Formula & Space group & System & Method & Result & observed \\
\hline
BeB$_{2}$O$_{4}$ & R$\bar{3}$, rhombohedral & - & r2SCAN meta-GGA & density 3.16 g cm⁻³; cohesive energy 6.64 eV atom⁻¹ & - \\
wurtzite GaAs & P63mc & wavelength: 850, thickness: 600, diameter: 5, bias: 1.2, gap: HSE06, bands: hse06 & AMSET (on HSE06's bands) & electron mobility in the photodiode 4930.3 cm²/(V s); photodiode hole mobility μ$_{h}$ 415.5 cm²/(V s) & - \\
IrPS & P213 & - & HSE06 hybrid DFT & calculated smallest direct gap 3.17 eV & - \\
Sc2TaB6 & P6/mmm & (11-21) surface & r2SCAN meta-GGA & surface energy per unit area 2.87 J/m^2 & - \\
CoBO$_{3}$ & Ama2, orthorhombic & - & r2SCAN meta-GGA & modulus of rigidity 84 GPa; E-modulus 213 GPa & - \\
Zr$_{7}$NbN$_{8}$ & Fm$\bar{3}$m, cubic & - & r2SCAN meta-GGA & modulus of rigidity 157 GPa; E-modulus 394 GPa & - \\
TlCuO & P2$_{1}$/m, monoclinic & - & derived from AMSET without the carriers' screening of phonons (r2SCAN's bands fitted to HSE06's, with spin-orbit coupling), and from the phonons' Boltzmann equation (r2SCAN+U+rVV10) & maximum n-type thermoelectric figure of merit at 300 K using the computed κ$_{L}$ 1.25 & - \\
β-tin tungstate & - & - & r2SCAN meta-GGA & mean atomic volume 16.6 Å3/atom & SnWO4 (Pnna): volume = 13.65 Å³/atom (diffraction) \\
Ti$_{8}$C$_{5}$ & R$\bar{3}$m, rhombohedral & - & r2SCAN meta-GGA & formation energy per atom -0.85 eV atom⁻¹ & - \\
LiBaV2Si4O12 & C2/m & - & r2SCAN+U & magnetization M 0.00 Bohr magnetons per atom & - \\
Fe2SiO4 & Pnma & - & Boltzmann equation in r2SCAN+U & relative contribution of phonon coherences to the lattice thermal conductivity at 300 K (BTE, r2SCAN+U) 14.00 %; r2SCAN+U BTE mode-averaged phonon linewidth normalized by frequency at 300 K 3.20 % & - \\
Be$_{2}$Al$_{3}$BS$_{8}$ & P1, triclinic & - & r2SCAN meta-GGA & density 2.41 g cm⁻³; E$_{hull}$ (compound itself excluded from the hull) 47 meV atom⁻¹; cohesive energy 4.50 eV atom⁻¹ & - \\